[PBEsol] InHgH2O2 (C2): enthalpy of formation = -0.71 eV atom⁻¹
[BLYP] Pd2CuIn (No. 156) (remark: doubtful): average DOS within approximately ±0.4 eV of the Fermi level = 0.707 states/eV per atom
[EAM (force field)] hexagonal Mg2Ni (P6222) (remark: doubtful: it relaxed to a cell whose proportions differ from the given one's by over 8%): atomic volume = 19.2 Å³/atom; vs experimental value: volume = 17.25 Å³/atom (diffraction)
[PBE] Sn2C3Si3 (No. 160): density ρ = 4.658 g/cm³, average nearest-neighbor distance = 2.023 Å, unit cell dimension a = 3.227 Å, lattice parameter c = 42.42 Å, average nearest-neighbor distance at the 4-coordinate C site = 1.997 Å
[SevenNet-l3i5 (machine-learned potential)] Lu2ScAlO6 (No. 148): lowest zone-centre optic mode frequency (negative when imaginary) = 105.6 cm⁻¹
[PBE] YTe (yttrium monotelluride) (No. 187), ε_biax = +0.75% in the (0001) plane (remark: without LO-TO splitting): maximum zone-center phonon frequency (no LO-TO splitting) = 169 cm⁻¹
[PBE] TiSnS4 (No. 164): conduction-band effective mass = 0.67 m₀
[SevenNet-l3i5 (machine-learned potential)] CsAuBr2Cl (No. 8), external pressure of 0.5 GPa (remark: doubtful): atomic volume = 33.6 Å³/atom
[PBE] Li2BiNbO6 (No. 148), ε_biax = +0.5% in the (0001) plane: out-of-plane strain ε⊥ for the (0001) orientation = -0.444 %
[r²SCAN] Cu2S (copper(I) sulfide) (No. 63): atomic volume = 16.2 Å³/atom; vs experimental value: Cu2S (P43212): volume = 15.02 Å³/atom (diffraction)
[r²SCAN] YSc2In2N5 (No. 139): atomic volume = 12.7 Å³/atom
[PBEsol] Ni6TlAlN2 (No. 123): average DOS within approximately ±0.2 eV of the Fermi level = 0.552 states/eV per atom
[HSE06] LiCoO2 (lithium cobalt oxide) (No. 123): maximum atom-resolved spin moment = 3.169 Bohr magnetons
[LDA] α-gallium nitride: atomic volume = 11.2 Å³/atom; vs experimental value: volume = 11.52 Å³/atom (diffraction)
[LDA] W3S4Se2, ultrathin sheet, biaxial strain ε∥ = +2.4% (remark: doubtful): E_vac − E_CBM = 4.25 eV
[SevenNet-0 (machine-learned potential)] Hf2ZrCN2 (No. 5), ε_biax = -1.2% in the (001) plane: atomic volume = 12.1 Å³/atom